{"compound": "ordered W0.25Mo0.75Se2", "space_group": "P-6m2, No. 187", "system": "point defect Sn_Mo (site 1 of 2), substitution level 1/9", "method": "r2SCAN+D3(BJ)", "remark": "doubtful: the moment doesn't fit the electron count, so bands are partly filled on this k-mesh", "total magnetization of the cell [μ_B]": 0.872, "maximum local spin moment [μ_B]": 0.316}
{"compound": "Si3H", "system": "atomically thin sheet", "method": "DFT (PBEsol)", "ionization potential [eV]": 4.86}
{"compound": "WMoTe4", "space_group": "P-6m2", "method": "hybrid DFT (HSE06)", "calculated widest band gap in the vicinity of the Fermi level [eV]": 1.195, "calculated electronic gap between occupied and empty levels [eV]": 1.195}
{"compound": "ordered Ge0.875Si0.125", "space_group": "P3m1, No. 156", "system": "point defect Ga_Ge (site 2 of 7), 3.57% Ga doping", "method": "DFT (r2SCAN)", "a-axis length [angstrom]": 3.975, "c lattice constant [angstrom]": 13.09, "⟨d⟩ from the doped site to its 4 NNs [angstrom]": 2.421, "relative change in volume per atom [%]": -0.017}
{"compound": "Hf2VC3", "space_group": "C2/m", "system": "(100) surface, 6.8 Å film", "method": "PET-OMat-S (machine-learned potential)", "γ_surf [J/m²]": 1.67}
{"compound": "wurtzite cadmium sulfide", "space_group": "P63mc, No. 186", "system": "point defect Au_Cd, (0001)-oriented, in-plane biaxial strain of -0.8%, 1 of 18 sites doped", "method": "PBE0", "remark": "doubtful", "calculated widest band gap in the vicinity of the Fermi level [eV]": 1.262, "experiment": "undoped CdS (P63mc): band gap 2.4 eV (bulk)"}
{"compound": "Pb4GeSeTe4", "space_group": "R3m", "method": "DFT (PBE)", "calculated smallest direct gap [eV]": 0.515}
{"compound": "Li2MnN2", "space_group": "P-3m1, No. 164", "system": "point defect C_N, 12.5% C doping", "method": "r2SCAN+rVV10", "total magnetization of the cell [μ_B]": 11, "maximum local spin moment [μ_B]": 2.975}
{"compound": "InAl2P3", "space_group": "Cm, No. 8", "system": "point defect Hf_In (site 2 of 2), substitution level 1/6", "method": "DFT (PBE)", "remark": "doubtful: it includes the strain energy of another functional's geometry", "ΔE_sub [eV]": 0.23}
{"compound": "InAl2B3N6", "space_group": "Cm", "method": "DFT (PBEsol)", "CBM effective mass [m0]": 0.48}
{"compound": "BiSbSe2Te", "space_group": "R3m, No. 160", "system": "atomically thin sheet, 1 monolayer", "method": "r2SCAN+rVV10", "ionization potential [eV]": 5.83}
{"compound": "WMoO6", "space_group": "Amm2", "system": "sheet, 1 layer", "method": "DFT (PBE)", "remark": "doubtful: the gap is so narrow that the bands may be crossed or inverted", "calculated band gap [eV]": 0.02}
{"compound": "Ba2SrPbF4Cl2I2", "space_group": "Pm, No. 6", "method": "WC", "remark": "doubtful: it includes the strain energy of another functional's geometry", "mixing enthalpy with respect to Pm BaSrF2ClI and Pm BaPbF2ClI [meV per atom]": -6.982}
{"compound": "tetragonal diplatinum silicide", "system": "(100) surface plane, film thickness 9.9 Å", "method": "revPBE", "remark": "doubtful", "average DOS within approximately ±0.2 eV of the Fermi level [states/eV per atom]": 0.452}
{"compound": "ordered Ga0.5Al0.5N", "system": "(110) thin film, slab thickness ca. 10 Å, Miller indices {100} referred to the underlying cubic lattice", "method": "DFT (PBEsol)", "E_vac − E_CBM [eV]": 3.73}
{"compound": "GeSi3C3Sn", "space_group": "P3m1, No. 156", "system": "point defect Ga_Ge, substitution level 1/4", "method": "TPSS", "remark": "doubtful", "average DOS within approximately ±0.4 eV of the Fermi level [states/eV per atom]": 0.135}
{"compound": "wurtzite ZnO", "space_group": "P63mc", "system": "(10-10) surface, 8.4 Å film", "method": "PBE+D3+U", "calculated band gap [eV]": 1.54, "experiment": "bulk ZnO (wurtzite, P63mc): band gap 3.2 eV"}
{"compound": "ordered W0.5Mo0.5InAs", "space_group": "C2/m, No. 12", "method": "DFT (r2SCAN)", "calculated band gap [eV]": 0.00}
{"compound": "C49 HfSi2", "space_group": "Cmcm", "system": "(001) surface, 3.6 Å film", "method": "DFT (PBE)", "workfunction [eV]": 4.37, "experiment": "HfSi2 (Cmcm): work function 4.51 eV (298 K)"}
{"compound": "CaF2-type nickel disilicide", "system": "(111) surface plane, film thickness 15.6 Å", "method": "DFT-LDA", "workfunction [eV]": 4.75, "experiment": "NiSi2 (Fm-3m): work function 5.03 eV"}
{"compound": "Bi2O2Te (bismuth oxytelluride)", "space_group": "I4/mmm, No. 139", "system": "(101) surface plane, film thickness 3.8 Å", "method": "DFT (r2SCAN)", "γ_surf [J/m²]": 0.39}
{"compound": "CaMgSi (calcium magnesium silicide)", "space_group": "Pnma, No. 62", "system": "(001) surface plane, film thickness 4.1 Å", "method": "DFT-LDA", "ionization potential [eV]": 2.85}
{"compound": "In3P2As", "space_group": "Imm2", "system": "(010) surface, 18.9 Å film", "method": "revTPSS", "E_vac − E_CBM [eV]": 4.24}
{"compound": "SiC (silicon carbide)", "space_group": "P3m1, No. 156", "system": "point defect V_C^0 (site 2 of 3), 24-atom supercell", "method": "DFT (r2SCAN)", "remark": "doubtful", "calculated widest band gap in the vicinity of the Fermi level [eV]": 0.482, "experiment": "undoped SiC (4H, P63mc): band gap 3.2 eV (scanning tunnelling spectroscopy)"}
{"compound": "ordered Ge0.75Si0.25", "space_group": "P3m1, No. 156", "system": "(11-20) surface plane, slab thickness 7.9 Å, H-passivated", "method": "PW91", "ionization potential [eV]": 4.76}
{"compound": "LaAlRu", "space_group": "Imma", "method": "WC", "remark": "doubtful: it includes the strain energy of another functional's geometry", "mixing enthalpy with respect to Fd-3m LaRu2 and Fd-3m LaAl2 [meV per atom]": -147.4}
{"compound": "MgY2NiAg", "space_group": "Cmmm", "method": "DFT (PBE)", "calculated band gap [eV]": 0.00}
{"compound": "MgZn2O3", "space_group": "P3m1", "system": "neutral Zn vacancy (site 2 of 2), under +0.75% of biaxial strain in the (0001) plane ({111} on the underlying cubic axes), 24-atom cell, from the pure elements", "method": "PET-OMat-S (machine-learned potential)", "defect formation enthalpy ΔH_f [eV]": 5.46}
{"compound": "GeTe", "space_group": "P63/mmc", "method": "DFT (PBE)", "remark": "doubtful: it includes the strain energy of another functional's geometry", "formation energy from the elements [eV atom⁻¹]": 0.01, "experiment": "GeTe (R3m): formation enthalpy -0.169 eV/atom (298 K)"}
{"compound": "thortveitite (Sc2Si2O7)", "space_group": "C2/m", "system": "(110) surface, 15.1 Å film", "method": "DFT-LDA", "ionization potential [eV]": 7.51}
{"compound": "CuGa2SiN4", "space_group": "P-6m2, No. 187", "method": "PET-OMAD-S (machine-learned potential)", "C44 [GPa]": 62.92}
{"compound": "ordered Sn0.5Si0.5O2", "space_group": "Cmmm, No. 65", "system": "point defect V_Sn^0, 24-atom simulation cell, +1% equibiaxial strain parallel to (001), a {001} plane of the underlying tetragonal lattice", "method": "DFT (PBEsol)", "remark": "doubtful: the moment doesn't fit the electron count, so bands are partly filled on this k-mesh", "total magnetization of the cell [μ_B]": 1.504, "maximum local spin moment [μ_B]": 0.142}